DFT results

RPBE run on orthorhombic Si3Ge2Sn [Imm2] finished: computed maximum gap around the Fermi energy = 0.259 eV, computed energy separation between the highest filled and lowest empty states = 0.259 eV
RPBE run on rhombohedral Al2NP [R3m] finished: atomic volume = 15.6 Å³ per atom
PBE+D3(BJ) run on Al2In3GaSe6, sheet (remark: doubtful) finished: IP = 5.70 eV
PW91 run on InGaN2, slab cut parallel to the (11-20) plane, roughly 8 angstroms thick, using the ordered phase's crystallographic axes finished: computed direct gap E_g,dir = 0.778 eV
MACE-MPA-0 (machine-learned potential) run on HfTiO4 [Pmma], (100) surface, 3.9 Å film finished: E_surf = 0.63 J/m2
GGA-PBE run on B19 TiPt [Pmma], (001) surface, 4.8 Å film finished: density of states within about 0.2 eV of the Fermi energy = 0.865 states/eV per atom
rigid-ion Morse (force field) run on GeSi3O8 [P3] finished: atomic volume = 17.6 Å³ per atom
r²SCAN run on Sc2InN3 [P-3m1], neutral N vacancy (site 2 of 4), 36-atom cell, from the pure elements (remark: doubtful: it includes the strain energy of another functional's geometry) finished: ΔE_f = 2.06 eV
r²SCAN run on (010)-oriented monoclinic NiCu5 surface [C2/m], 7.2 Å thick film finished: work function φ = 4.58 eV
HSE06@PBE run on beta-InSe [P63/mmc], sheet, 3 layers finished: electron affinity = 4.47 eV; vs experiment: InSe (layered, R3m): electron affinity 4.45 eV (few layers)
vdW-DF-cx run on CaZn5 [P6/mmm] finished: atomic volume = 16.6 Å³ per atom
GGA-PBEsol run on tetragonal Sc3InN4 [I4/mmm], indium-site mercury (HgIn), 1 in every 4 substituted (remark: doubtful) finished: net spin magnetisation per cell = 0.231 Bohr magnetons, largest on-site spin moment = 0.045 Bohr magnetons
GGA-PBE run on (010)-oriented orthorhombic ScGaAlN3 surface [Imm2], 6.6 Å thick film finished: electron affinity = 2.63 eV
PBE0@PBE run on 2H-lead(II) iodide [P-3m1], two-dimensional structure, 3 monolayers finished: computed direct gap E_g,dir = 3.748 eV; vs experiment: bulk PbI2 (P-3m1): band gap 2.5 eV
SevenNet-l3i5 (machine-learned potential) run on trigonal In3NAs2 [P3m1], nitrogen-site carbon (CN), 1 in every 4 substituted finished: energy of substitution = 1.32 eV
GGA-PBE run on (110)-oriented AuCu I surface, 8.1 Å thick film finished: E_surf = 1.11 J/m2